1. Zn2MoO4(TeO3) (space group P21), on the r2SCAN structure: r²SCAN with independent particles and HSE06's gap, where absorption reaches 1 per μm theoretical optical gap E_opt 4.80 eV
2. LiI (space group Fm-3m), on the r2SCAN+rVV10 structure: r²SCAN with spin-orbit coupling, by independent particles and with the shift to HSE06's gap, where absorption reaches 1 per μm (remark: by direct transitions alone, 0.12 eV above the indirect gap) theoretical optical gap E_opt 5.09 eV; vs measured: band gap = 6.1 eV (NaCl structure)
3. holmium nitride (HoN) (space group Fm3̄m, #225), based on the r2SCAN crystal structure: G0W0 and the Wannier-Mott model, for the lowest exciton, which may be dark or indirect (remark: estimated for the indirect exciton, with the direct one at 1.34 eV, and with the binding by the Wannier–Mott model; 4f levels left out) theoretical optical gap E_opt 0.91 eV; vs measured: HoN (Fm-3m): smallest direct gap = 1.48 eV (film, optical spectroscopy)
4. MnWO4 (space group P2/c), on the r2SCAN+U structure: r²SCAN+U with independent particles and HSE06's gap, where absorption reaches 1 per μm (remark: by direct transitions alone, 0.12 eV above the indirect gap) theoretical optical gap E_opt 3.48 eV
5. BiTeCl (space group P6₃mc, #186), after r2SCAN+rVV10 structural relaxation: G0W0 and the Wannier-Mott model, for the lowest exciton, which may be dark or indirect (remark: with the binding by the Wannier–Mott model) theoretical optical gap E_opt 2.04 eV; vs measured: band gap = 0.7 eV (polar hexagonal layered, optical spectroscopy)
6. sodium indium selenide (NaInSe₂) (space group R3̄m, #166), based on the r2SCAN crystal structure: r²SCAN with independent particles and HSE06's gap, where absorption reaches 1 per μm (remark: by direct transitions alone, 0.55 eV above the indirect gap) theoretical optical gap E_opt 2.39 eV
7. AuTeI (space group P21/c), on the r2SCAN+rVV10 structure: G0W0 and the Wannier-Mott model, for the lowest exciton, which may be dark or indirect (remark: with the binding by the Wannier–Mott model) theoretical optical gap E_opt 1.48 eV; vs measured: optical gap = 0.9 eV (approximate value, spectral reflectance)
8. barite-type SrSO₄, based on the r2SCAN crystal structure: r²SCAN with independent particles and r²SCAN's gap, where absorption reaches 1 per μm (remark: by direct transitions alone, 0.80 eV above the indirect gap) theoretical optical gap E_opt 7.78 eV
9. Ca-Mg-Bi compound CaMg₂Bi₂ (space group P3̄m1, #164), after r2SCAN+rVV10 structural relaxation: r²SCAN+rVV10 with independent particles and HSE06's gap, where absorption reaches 1 per μm theoretical optical gap E_opt 1.29 eV
10. rock-salt NaF (space group Fm-3m), on the r2SCAN structure: r²SCAN with independent particles and r²SCAN's gap, where absorption reaches 1 per μm theoretical optical gap E_opt 7.28 eV; vs measured: band gap = 11.5 eV (approximate value)
11. orthorhombic perovskite LaInO₃, based on the r2SCAN crystal structure: r²SCAN with independent particles and HSE06's gap, where absorption reaches 1 per μm theoretical optical gap E_opt 4.74 eV
12. cesium copper niobium selenide (Cs₂CuNbSe₄) (space group Fddd, #70), after r2SCAN+rVV10 structural relaxation: G0W0 and the Bethe-Salpeter equation, for the lowest exciton, which may be dark or indirect (remark: estimated for the indirect exciton, with the direct one at 2.18 eV) theoretical optical gap E_opt 1.87 eV
13. KAg2SbS3 (space group P-1), on the r2SCAN structure: G0W0 and the Bethe-Salpeter equation, for the lowest exciton, which may be dark or indirect theoretical optical gap E_opt 2.48 eV
14. KH3Se2O6 (space group Pbcn), on the r2SCAN+rVV10 structure: G0W0 and the Bethe-Salpeter equation, for the lowest exciton, which may be dark or indirect theoretical optical gap E_opt 6.03 eV; vs measured: optical gap = 4.88 eV (single crystal, 293 K, optical absorption edge)
15. Tb₄GaSbS₉ (space group Aea2, #41), based on the r2SCAN crystal structure: G0W0 and the Bethe-Salpeter equation, for the lowest exciton, which may be dark or indirect (remark: 4f levels left out) theoretical optical gap E_opt 3.20 eV; vs measured: band gap = 2.44 eV (orthorhombic)
16. CsSbS₂ (space group P2₁/c, #14), after r2SCAN+rVV10 structural relaxation: G0W0 and the Bethe-Salpeter equation, for the lowest exciton, which may be dark or indirect (remark: estimated for the indirect exciton, with the direct one at 2.76 eV) theoretical optical gap E_opt 2.60 eV
17. Cs2AgSbCl6 double perovskite (space group Fm-3m), on the r2SCAN+rVV10 structure: r²SCAN+rVV10 with independent particles and HSE06's gap, where absorption reaches 1 per μm (remark: by direct transitions alone, 1.11 eV above the indirect gap) theoretical optical gap E_opt 3.26 eV
18. K4Nb6O17 (space group Pna21), on the r2SCAN structure: G0W0 and the Bethe-Salpeter equation, for the lowest exciton, which may be dark or indirect theoretical optical gap E_opt 3.74 eV; vs measured: band gap = 3.4 eV (layered structure)
19. ZrGeTe₄ (space group Cmc2₁, #36), after r2SCAN+rVV10 structural relaxation: G0W0 and the Wannier-Mott model, for the lowest exciton, which may be dark or indirect (remark: estimated for the indirect exciton, with the direct one at 0.87 eV, and with the binding by the Wannier–Mott model) theoretical optical gap E_opt 0.76 eV; vs measured: band gap = 0.5 eV (photoresponse onset)
20. Zn₃P₂S₈ (space group P4̄n2, #118), based on the r2SCAN crystal structure: G0W0 and the Bethe-Salpeter equation, for the lowest exciton, which may be dark or indirect theoretical optical gap E_opt 3.76 eV; vs measured: band gap = 3.12 eV (optical)
21. scheelite-type SrMoO4 (space group I41/a), on the r2SCAN structure: r²SCAN with independent particles and HSE06's gap, where absorption reaches 1 per μm theoretical optical gap E_opt 5.49 eV
22. tantalum nitride (Ta₃N₅) (space group Cmcm, #63), based on the r2SCAN crystal structure: r²SCAN with independent particles and HSE06's gap, where absorption reaches 1 per μm (remark: by direct transitions alone, 0.22 eV above the indirect gap) theoretical optical gap E_opt 2.48 eV
23. rhombohedral perovskite CsGeCl₃, after r2SCAN+rVV10 structural relaxation: r²SCAN+rVV10 with independent particles and HSE06's gap, where absorption reaches 1 per μm theoretical optical gap E_opt 2.46 eV
24. CdCl2-type CoCl2 (space group R-3m), on the r2SCAN+U+rVV10 structure: r²SCAN+U+rVV10 with independent particles and r²SCAN+U+rVV10's gap, where absorption reaches 1 per μm theoretical optical gap E_opt 3.51 eV; vs measured: optical gap = 3.35 eV (single crystal, charge-transfer absorption edge)